First-principles data

Calculations on Zr3Pd4Bi4 [Cm] with DFT (PBE) yield a volume of 24.8 Å³/atom.

When NaMnF3 (Pnma) is measured, the Néel temperature is 60 K (neutron scattering). With r2SCAN+U fit to orders, Monte Carlo, we obtain for NaMnF3 [Pnma] a Néel temperature by the fit to orders of 62 K.

With rev-vdW-DF2, we obtain for CaBi2Te4 [R-3m] a theoretical least direct gap of 0.84 eV.

With DFT (PBE), we obtain for CeIr3Al2 [P6/mmm] a volume of 17.4 Å³/atom.

In experiments on LaMn7O12 (C2/m), the net moment is 0.2 μB/atom (a remanent moment, at a low temperature, by magnetisation measurements, on a polycrystal). Calculations on quadruple perovskite LaMn7O12 [C2/m] with r2SCAN+U yield a net magnetic moment of 1.40 μB/atom.

Calculations on HfSeS2 [Pm] with HSE06+D3 yield a theoretical least direct gap of 1.56 eV, a density of 6.51 g/cm³ and an energy above competing phases of 34 meV/atom.

With DFT (r2SCAN), we obtain for UWB4 [Pbam] (remark: the magnetic order is undecided) a net magnetic moment of 0.32 μB/atom.

Calculations on HfSe2S3 [P2_1/m] with r2SCAN+rVV10 yield a volume of 23.4 Å³/atom.

With DFT (r2SCAN), we obtain for ZrCoGeO [P4/nmm] a formation energy of -1.49 eV/atom.

With DFT (PBE), we obtain for Rb2NpO4 [I4/mmm] a largest atomic moment of 0.92 μB, a magnetisation of 0.00 T and a lead of parallel spins over the best other order of -6 meV per magnetic atom.

With r2SCAN0, we obtain for CsBaCl3 [Pm-3m] a theoretical least direct gap of 7.15 eV, a density of 2.92 g/cm³ and an energy above competing phases of 97 meV/atom.

With r2SCAN+rVV10, we obtain for TcO3Cl [R3m] a formation energy of -1.24 eV/atom.

In the lab, PbI2 (trigonal, P-3m1) shows a formation enthalpy of -175.5 kJ/mol (298 K). Calculations on PbI2 [C2/m] with DFT (PBE) yield a formation energy of -0.60 eV/atom.

Calculations on Li2AgPb [F-43m] with DFT (r2SCAN) yield a density of 7.28 g/cm³, an energy above competing phases of -15 meV/atom and a states at Fermi level of 0.27 per eV per atom.

Calculations on Be2PN3 [Cmc2_1] with a learned potential, on a structure that the potential relaxed and DFT didn't yield a volume by a learned potential, on a structure that it relaxed and DFT didn't of 7.72 Å³ per atom, a formation energy by a learned potential, on a structure that it relaxed and DFT didn't of -1.116 eV per atom and an energy above rivals by a learned potential, on a structure that it relaxed and DFT didn't of 36 meV per atom.

With HSEsol, we obtain for Cs2PtSb2 [Cmcm] a net magnetic moment of 0.00 μB/atom.

With r2SCAN+rVV10, we obtain for magnesium hexafluorogermanate (MgGeF6) [R-3] a bulk modulus of 38 GPa.

With DFT (r2SCAN), we obtain for Lu3FeO6 [Amm2] a largest atomic moment of 3.62 μB, a magnetisation of 0.00 T and a lead of parallel spins over the best other order of -117 meV per magnetic atom.

With r2SCAN+rVV10, we obtain for Na2Mn2P3O9N [P2_13] (remark: the magnetic order is undecided) a largest atomic moment of 4.22 μB, a magnetisation of 0.00 T and a lead of parallel spins over the best other order of -13 meV per magnetic atom.

With DFT (PBE), we obtain for LiMn2Ge [Cmcm] a density of 5.95 g/cm³, an energy above competing phases of 123 meV/atom, a cohesive energy of 3.35 eV/atom and a states at Fermi level of 0.56 per eV per atom.

With r2SCAN+U, we obtain for ZnCrF6 [R-3] a theoretical band gap of 1.01 eV.

Calculations on LiMnIO6 [P312] with DFT (r2SCAN) yield a theoretical band gap of 2.38 eV.

With DFT (r2SCAN), we obtain for MnRuOs3 [Pmma] a volume of 13.8 Å³/atom.

With hybrid DFT (HSE06), we obtain for Ba3ZnON2 [P4/mmm] a formation energy of -1.02 eV/atom.